Calculated properties

1. body-centered cubic molybdenum: revPBE+D3 unit-cell edge length a 3.114 angstrom [experimental value: a = 3.15 Å]
2. D022 titanium trialuminide (I4/mmm): B3LYP unit-cell edge length a 3.834 angstrom, cell length c 8.686 angstrom [experimental value: a = 3.85, c = 8.59 Å (D0_22)]
3. alpha-silver gallate: SCAN unit-cell edge length a 2.985 angstrom, cell length c 18.577 angstrom [experimental value: a = 2.989, c = 18.534 Å (3-layer polytype, powder)]
4. LaB4 (P4/mbm): rev-vdW-DF2 unit-cell edge length a 7.295 angstrom, cell length c 4.172 angstrom [experimental value: a = 7.324, c = 4.181 Å (UB4 type, powder, 298 K, X-ray diffraction)]